DFT results

Formula  Symmetry  System  Method  Remark  Calculated bandgap [eV]  measured
AgCd$_{2}$GaSe$_{4}$  I$\bar{4}$2m  -  DD-RSH-CAM with spin-orbit coupling  -  1.85  AgCd2GaSe4 (Pmn21): band gap = 1.7 eV (293 K, optical absorption edge)
Ti5CuSn3  P63/mcm  -  r2SCAN+rVV10  -  0.00  -
Ag$_{8}$MnGa$_{7}$O$_{16}$  C2/m  -  r2SCAN meta-GGA  -  0.00  -
Gd$_{3}$AsS$_{2}$  P$\bar{3}$m1  -  HSE06 hybrid DFT  -  0.00  -
Zr$_{8}$NbV$_{15}$O$_{56}$  R3  -  HSE06 hybrid DFT  -  4.06  -
CsHf$_{2}$I$_{9}$  P2/c  -  GW (G₀W₀@r2SCAN)  -  3.70  -
Sr3CuAu2  Pnma  -  r2SCAN+rVV10  -  0.00  -
Ba$_{3}$V$_{4}$O$_{13}$  C2/c  -  DD-r2SCANH with spin-orbit coupling  -  6.06  -
hcp Ho  P6$_{3}$/mmc  -  r2SCAN meta-GGA  4f levels left out  0.00  band gap = 0 eV (a metal, no gap)
Mg4Nb2O9  P-3c1  -  r2SCAN meta-GGA  -  4.14  -
Th$_{2}$Ru  I4/mcm  spin-unpolarized  r2SCAN meta-GGA  -  0.00  -
hexagonal Pd2Ge  P-62m  -  DFT (PBEsol)  -  0.00  -
LaNdSe$_{3}$  Pnma  -  HSE06 hybrid DFT  4f levels left out  1.20  -
TaNbO$_{2}$N$_{2}$  P2$_{1}$  -  HSE06 hybrid DFT  -  2.88  -
Mg$_{5}$ZnO$_{6}$  C2/m  -  HSE06 hybrid DFT  -  5.50  -
CaHo$_{2}$Te$_{2}$Se$_{2}$  P2/m  -  HSE06 hybrid DFT  4f levels left out  1.65  -
NaAlTe2  I4/mcm  -  HSE06 hybrid DFT  -  2.02  -
ordered W$_{0.75}$Mo$_{0.25}$  Fm$\bar{3}$m  -  r2SCAN meta-GGA  -  0.00  -
Sc$_{3}$AsTe$_{3}$  Pm$\bar{3}$m  -  HSE06 hybrid DFT  -  0.00  -
Li2ZnGeTe4  I-4  -  HSE06 hybrid DFT  -  1.74  -
SrLaAgS$_{3}$  C2/m  -  evGW0  -  2.45  -
In$_{2}$BiP  I$\bar{4}$2d  -  HSE06 hybrid DFT  without spin-orbit coupling  0.00  -
Na$_{3}$AuGe$_{4}$  Pmmn  -  HSE06 hybrid DFT  -  0.50  -
HgIn$_{4}$Te$_{2}$Se  P2/m  -  HSE06 hybrid DFT  -  0.00  -
ScIn$_{3}$S$_{6}$  I4$_{1}$/amd  -  HSE06 hybrid DFT  -  1.77  -
NaLuTe2  R-3m  -  r2SCAN+rVV10  -  1.52  -
CdSb$_{4}$Se$_{7}$  P$\bar{3}$m1  -  HSE06 hybrid DFT  -  0.48  -
LiMoS2  P-1  -  r2SCAN+rVV10  -  1.16  -
KTe  P6$_{3}$/mmc  -  HSE06 hybrid DFT  -  0.00  -
CuMoO4-III  P-1  -  r2SCAN meta-GGA  -  1.24  -
ordered LiTe$_{0.5}$S$_{1.5}$  P2$_{1}$/c  -  HSE06 hybrid DFT  -  1.61  band gap = 1.95 eV (powder, diffuse reflectance)
SrAu$_{2}$GeSe$_{4}$  I222  -  HSE06 hybrid DFT  -  1.14  -